Crystal  Symmetry  Case  Functional  Remark  Result  measured
L12 PrPt3  Pm-3m  -  WC  -  electronic density of states near the Fermi level (within about 0.2 eV) 2.011 states/eV per atom; Fermi-surface average of vF 1.148 10⁵ m/s; spin polarisation near the Fermi level 84.76 %; largest local magnetic moment (spin contribution) 1.592 μB  -
HfTi₂NbN₄  C2/m  -  r2SCAN+SOC  -  electronic density of states near the Fermi level (within about 0.2 eV) 0.369 states/eV per atom  -
Ni2Cu3  -  (001) film, about 12 Å thick ({110} on the underlying cubic axes), with Au for the outermost Cu  vdW-DF-C09  doubtful  electronic density of states near the Fermi level (within about 0.2 eV) 0.886 states/eV per atom  -
TiCu (100) surface  Pnma  7.8 Å thick film  DFT (PBE)  -  electronic density of states near the Fermi level (within about 0.2 eV) 1.482 states/eV per atom  -
MoGaAs (100) surface  I4mm  6.6 Å thick film  DFT (PBEsol)  -  electronic density of states near the Fermi level (within about 0.2 eV) 0.772 states/eV per atom  -
dititanium carbide (Ti₂C)  Fd3̄m  (001)-oriented surface, 8.6 Å thick film  DFT (PBEsol)  -  electronic density of states near the Fermi level (within about 0.2 eV) 0.625 states/eV per atom  -
ZrSnSe2Te2  P2/m  sheet, 1 layer  PBE+D3(BJ)  doubtful  electronic density of states near the Fermi level (within about 0.2 eV) 0.280 states/eV per atom  -
MoGeSi (110) surface  I4mm  4.6 Å thick film  DFT (r2SCAN)  -  electronic density of states near the Fermi level (within about 0.2 eV) 0.632 states/eV per atom  -
NdB6  Pm-3m  -  DFT (r2SCAN)  -  electronic density of states near the Fermi level (within about 0.2 eV) 0.440 states/eV per atom; spin polarisation near the Fermi level 82.51 %; largest local magnetic moment (spin contribution) 3.237 μB  ordered moment = 1.74 μB (for Nd, roughly)
NbWC  P3m1  (11-20) surface, 4.6 Å film  DFT (PBEsol)  -  electronic density of states near the Fermi level (within about 0.2 eV) 0.910 states/eV per atom  -
TaSiC2  R3m  (11-20) surface, 8.0 Å film  DFT (PBE)  -  electronic density of states near the Fermi level (within about 0.2 eV) 0.226 states/eV per atom  -
beta-Sn-type indium antimonide (100) surface  -  5.8 Å thick film  DFT (PBEsol)  -  electronic density of states near the Fermi level (within about 0.2 eV) 0.377 states/eV per atom  -
RhCo (101̄0) surface  R3̄m  4.6 Å thick film  DFT (PBEsol)  -  electronic density of states near the Fermi level (within about 0.2 eV) 1.557 states/eV per atom; spin polarisation near the Fermi level -27.27 %; largest local magnetic moment (spin contribution) 2.053 μB  -
VMoN2  P63/mmc  -  DFT (r2SCAN)  -  electronic density of states near the Fermi level (within about 0.2 eV) 0.274 states/eV per atom  -
Ta2Ga3  P4/m  (100) surface, 22.1 Å film  DFT (r2SCAN)  -  electronic density of states near the Fermi level (within about 0.2 eV) 0.448 states/eV per atom  -
LuScSbBi (112̄0) surface  R3m  8.6 Å thick film  DFT (PBE)  -  electronic density of states near the Fermi level (within about 0.2 eV) 0.297 states/eV per atom  -
RhCo₂ (101̄0) surface  P3̄m1  11.3 Å thick film  DFT (PBE)  -  electronic density of states near the Fermi level (within about 0.2 eV) 1.299 states/eV per atom; spin polarisation near the Fermi level -50.44 %; largest local magnetic moment (spin contribution) 1.932 μB  -
B2 FeRh  Pm-3m  (110) surface, 6.3 Å film  DFT (PBEsol)  doubtful  electronic density of states near the Fermi level (within about 0.2 eV) 0.921 states/eV per atom  -
TiRhCoAl  P4mm  -  DFT (PBE)  -  electronic density of states near the Fermi level (within about 0.2 eV) 0.653 states/eV per atom; Fermi-surface average of vF 2.598 10⁵ m/s  -
CoNiGeSi (100) surface  P2₁  4.6 Å thick film  DFT (PBE)  -  electronic density of states near the Fermi level (within about 0.2 eV) 0.631 states/eV per atom  -
Co  Fm-3m  (110) surface, 6.1 Å film  DFT (PBEsol)  -  electronic density of states near the Fermi level (within about 0.2 eV) 1.185 states/eV per atom; spin polarisation near the Fermi level -74.99 %; largest local magnetic moment (spin contribution) 1.894 μB  -
hafnium ditelluride (HfTe₂)  P3̄m1  -  LDA (VWN)  -  electronic density of states near the Fermi level (within about 0.2 eV) 0.309 states/eV per atom; Fermi-surface average of vF 5.219 10⁵ m/s  -
AgCuSn (001) surface  I4/mmm  12.8 Å thick film  DFT (PBE)  doubtful  electronic density of states near the Fermi level (within about 0.2 eV) 0.355 states/eV per atom  -
Ni2ZnCu  Fm-3m  (110) surface, 4.0 Å film  DFT-LDA  doubtful  electronic density of states near the Fermi level (within about 0.2 eV) 0.893 states/eV per atom  -
rock-salt scandium bismuthide (001) surface  -  14.9 Å thick film  DFT (PBE)  -  electronic density of states near the Fermi level (within about 0.2 eV) 0.176 states/eV per atom  -
V₂MnCo (110) surface  P4/mmm  6.1 Å thick film  vdW-DF-cx  -  electronic density of states near the Fermi level (within about 0.2 eV) 0.849 states/eV per atom; spin polarisation near the Fermi level 18.28 %; largest local magnetic moment (spin contribution) 0.486 μB  -
Ni₃Cd₂Sn₂  C2/m  -  DFT (PBE)  -  electronic density of states near the Fermi level (within about 0.2 eV) 0.554 states/eV per atom  -
PtCoO₂  R3̄m  -  DFT (PBE)  doubtful  electronic density of states near the Fermi level (within about 0.2 eV) 0.172 states/eV per atom; Fermi-surface average of vF 6.019 10⁵ m/s  -
HfZrGe2  Pmmn  (100) surface, 6.0 Å film  optB88-vdW  -  electronic density of states near the Fermi level (within about 0.2 eV) 0.750 states/eV per atom  -
MoSiC₂ (112̄0) surface  P3m1  6.2 Å thick film  DFT (PBE)  -  electronic density of states near the Fermi level (within about 0.2 eV) 0.369 states/eV per atom  -
Hf2TiC3  Immm  -  DFT (r2SCAN)  -  electronic density of states near the Fermi level (within about 0.2 eV) 0.124 states/eV per atom  -
VCoSi (100) surface  Pnma  5.9 Å thick film  RPBE  doubtful  electronic density of states near the Fermi level (within about 0.2 eV) 0.741 states/eV per atom  -